[r2SCAN] plutonium(III) fluoride (PuF3) [P63/mmc]: mean atomic volume = 13 Å3/atom
[r2SCAN] thorium oxide difluoride (ThOF2) [P63/m]: mean atomic volume = 15 Å3/atom
[r2SCAN+rVV10] KLaO2 [P63/mmc]: mean atomic volume = 18 Å3/atom [expt.: KLaO2 (R-3m): volume = 18.49 Å³/atom (diffraction)]
[r2SCAN+U] serrabrancaite (MnPO4·H2O): mean atomic volume = 10 Å3/atom [expt.: volume = 9.76 Å³/atom (diffraction)]
[r2SCAN] Tm3SiC [Cmcm]: mean atomic volume = 21 Å3/atom
[r2SCAN+rVV10] Na2Nb3Tc3Te6 [P31]: mean atomic volume = 25 Å3/atom
[PBE] corderoite (Hg3S2Cl2) [I213]: mean atomic volume = 28 Å3/atom [expt.: volume = 25.52 Å³/atom (diffraction)]
[r2SCAN] Lu3Rh4Ge4 [Immm]: mean atomic volume = 17 Å3/atom
[r2SCAN] CsMgNpSe2S [Cmcm]: mean atomic volume = 32 Å3/atom
[PBE] Li2CuSi [F-43m]: mean atomic volume = 12 Å3/atom
[r2SCAN] Mn2Be17 [C2/m]: mean atomic volume = 8 Å3/atom
[HSEsol] LiNbI2Br4 [P1]: mean atomic volume = 32 Å3/atom